{"compound": "MoRuIrO6", "space_group": "P3m1, no. 156", "system": "+0.5% biaxial strain parallel to (0001)", "method": "DFT-PBEsol", "lowest optical phonon at the zone centre (negative if imaginary) [cm⁻¹]": 146.4}
{"compound": "TiAs2O6Br2", "space_group": "P-3, no. 147", "method": "r2SCAN+D3(BJ)", "formation energy [eV/atom]": -1.60}
{"compound": "SnSi3", "space_group": "R-3m", "system": "+3% biaxial strain in the (0001) plane, other dimensions held", "method": "DFT-PBEsol", "energy relative to the unstrained cell [meV/atom]": 22.30, "mean in-plane stress, positive in tension [GPa]": 4.748}
{"compound": "InAl3N4", "space_group": "R3m, no. 160", "method": "PBE0-1/3", "calculated band gap [eV]": 3.83}
{"compound": "Ba3In2O6", "space_group": "I4/mmm, no. 139", "system": "+1% [110] uniaxial strain", "method": "DFT (r2SCAN)", "lattice constant a [Å]": 4.219, "lattice constant c [Å]": 21.59, "density [g/cm³]": 6.374, "mean distance to the nearest neighbour [Å]": 2.254, "shortest distance from Ba to its first shell of neighbours [Å]": 2.561, "longest distance from Ba to its first shell of neighbours [Å]": 2.783, "expt.": "unstrained Ba3In2O6 (I4/mmm): a = 4.187, c = 21.704 Å (diffraction)"}
{"compound": "Sr2Ag2CoO2S2", "space_group": "I4/mmm", "method": "MACE-MPA-0 (machine-learned potential)", "shear modulus (Hill average) [GPa]": 30.53, "Young's modulus (Hill average) [GPa]": 77.67, "elastic constant C11 [GPa]": 106.9, "elastic constant C12 [GPa]": 55.35, "elastic constant C13 [GPa]": 32.01, "elastic constant C33 [GPa]": 74.70}
{"compound": "K2ThCu2S4", "space_group": "C2/m", "system": "at 1.5 GPa", "method": "r2SCAN+D3(BJ)", "calculated smallest direct gap [eV]": 1.189, "expt.": "K2ThCu2S4 (C2/m) at ambient pressure: band gap 2.17 eV (optical measurement)"}
{"compound": "TiF", "space_group": "R-3m, no. 166", "method": "DFT (LDA)", "remark": "doubtful: the average over energy may be far from the value at the Fermi level itself, and can even change the other way", "density of states within about 0.2 eV of the Fermi level [states/eV per atom]": 0.338, "mean Fermi velocity [10⁵ m/s]": 1.633}
{"compound": "Sb3GaN2As2", "space_group": "Amm2", "method": "DFT-PBEsol", "formation energy [eV/atom]": 0.32}
{"compound": "Cs2HfCl4Br2", "space_group": "I4/mmm, no. 139", "method": "SevenNet-l3i5 (machine-learned potential)", "elastic constant C44 [GPa]": 4.42, "highest zone-centre vibration of the computed cell [cm⁻¹]": 293.9, "Poisson's ratio (Hill average)": 0.319, "longitudinal speed of sound in a polycrystal [km/s]": 1.885, "transverse speed of sound in a polycrystal [km/s]": 0.971, "elastic Debye temperature [K]": 97.75}
{"compound": "AgMn2GaTe4", "space_group": "I-42m, no. 121", "system": "using the AgMn2InTe4 cell parameters", "method": "hybrid DFT (HSE06)", "net magnetic moment [μB/atom]": 0.00}
{"compound": "SnGe4", "space_group": "R3m, no. 160", "method": "PBEsol+SOC", "density of states within about 0.2 eV of the Fermi level [states/eV per atom]": 0.056}
{"compound": "IrPt3Rh4", "space_group": "R-3m, no. 166", "system": "under 1.5 GPa", "method": "HSE03", "density of states within about 0.2 eV of the Fermi level [states/eV per atom]": 1.246}
{"compound": "zinc-blende BeS", "system": "-1% biaxial strain parallel to (110)", "method": "hybrid DFT (HSE06)", "lowest optical phonon at the zone centre (negative if imaginary) [cm⁻¹]": 584.8}
{"compound": "AgLi4NBr2", "space_group": "R-3m, no. 166", "system": "using the NaLi4NBr2 cell parameters", "method": "PBE0-1/3", "calculated smallest direct gap [eV]": 2.852}
{"compound": "ZrPtSSe3", "space_group": "P3m1, no. 156", "system": "+2.25% (0001) biaxial strain, out-of-plane dimension fixed", "method": "r2SCAN+D3(BJ)", "remark": "without LO-TO splitting", "highest zone-center phonon frequency [cm-1]": 304}